Calculated properties

Compound & Symmetry & Functional & Volume per atom [Å³/atom] & expt. \\
\hline
SrB6 (strontium hexaboride) & Pm-3m, cubic & LAK & 10.6 & - \\
Si2ON2 & Cmc21 & revTPSS & 12.0 & volume 11.70 Å³/atom (diffraction) \\
covellite CuS & P63/mmc & r2SCAN-L & 17.0 & volume 16.96 Å³/atom (295 K, diffraction) \\
UB2 (uranium diboride) & P6/mmm, hexagonal & revTPSS & 10.7 & volume 11.28 Å³/atom (diffraction) \\
GaCl3 (gallium trichloride) & C2/m, monoclinic & r2SCAN+rVV10 & 28.4 & volume 29.31 Å³/atom (diffraction) \\
AuCu3-type YPt3 & - & r2SCAN+D4 & 17.0 & volume 16.84 Å³/atom (diffraction) \\
RbSc(SeO3)2 & P63mc, hexagonal & MS2 & 16.9 & volume 16.57 Å³/atom (298 K, diffraction) \\
CeSn3 & Pm-3m, cubic & DFT-LDA & 24.4 & volume 26.14 Å³/atom (diffraction) \\